First-principles data

| Crystal | Space group | Case | Theory | Remark | Result | expt. |
|---|---|---|---|---|---|---|
| triclinic InHSe | P-1, #2 | - | HSE06+D3(BJ) | - | calculated band gap 2.2 eV | - |
| trigonal Rb2CuCrCl6 | P-3m1, #164 | parallel magnetic moments | GGA-PBEsol | - | maximum local spin moment 2.608 μ_B | - |
| Au4Pb | I4/mmm | - | r²SCAN | - | ΔHf 0.2 eV atom⁻¹ | - |
| monoclinic Ir6Cu3AlIn2 | C2/m, #12 | - | PET-OMat-S (machine-learned potential) | - | V/N 15 Å³/atom | - |
| hexagonal TaSn2 | P6422, #181 | - | r2SCAN+D3(BJ)-ATM | - | V/N 20 Å³/atom | TaSn2 (Fddd): volume 22.04 Å³/atom (diffraction) |
| tetragonal Be8CoIrAl2 | P-4m2, #115 | - | GGA-PBEsol | - | V/N 9 Å³/atom | - |
| orthorhombic SrPtSn2 | Cmcm, #63 | - | GGA-PBEsol | - | density of states within about 0.2 eV of the Fermi energy 0.441 states/eV per atom | - |
| monoclinic C22H14N2 | P21/c, #14 | at 4 GPa | rVV10 | - | V/N 8 Å³/atom | C22H14N2 (P21/c) at ambient pressure: volume 9.59 Å³/atom (293 K, diffraction) |
| trigonal VSn3Se8 | P-3m1, #164 | ε_biax = -1.5% in the (0001) plane | rev-vdW-DF2 | - | strain component in the direction normal to (0001) 1.647 % | - |
| AsS | P63mc | - | MACE-MPA-0 (machine-learned potential) | doubtful: it includes the strain energy of another functional's geometry | structural energy difference relative to the C2/c form 470.5 meV per atom | - |
| Co2PdGeSi2 | P4/mmm | at 6 GPa | PBEsol+DMFT | - | largest long-lived d-shell local moment in the paramagnetic state 0.286 μ_B; largest unscreened (instantaneous) d-shell local moment 1.335 μ_B; quasiparticle mass enhancement factor m*/mb 1.498 | - |
| monoclinic Cu2MnSiS3Se | Cm, #8 | - | MACE-MPA-0 (machine-learned potential) | - | V/N 19 Å³/atom | - |
| rhombohedral BiY2FeO6 | R3, #146 | - | r2SCAN+rVV10 | not the ground state | net spin moment 0.5 Bohr magnetons per atom | - |
| orthorhombic TaCuTe5 | Cmcm, #63 | - | HSE | - | calculated band gap 0.0 eV | - |
| tetragonal NiCo2Ir2ZnGa2 | P4mm, #99 | - | HSE | - | net spin moment 0.5 Bohr magnetons per atom | - |
| C34H42N6NiS4 | P-1 | - | r2SCAN+D3(BJ) | - | lowest zone-centre optic mode frequency (negative when imaginary) 29.74 cm^-1 | - |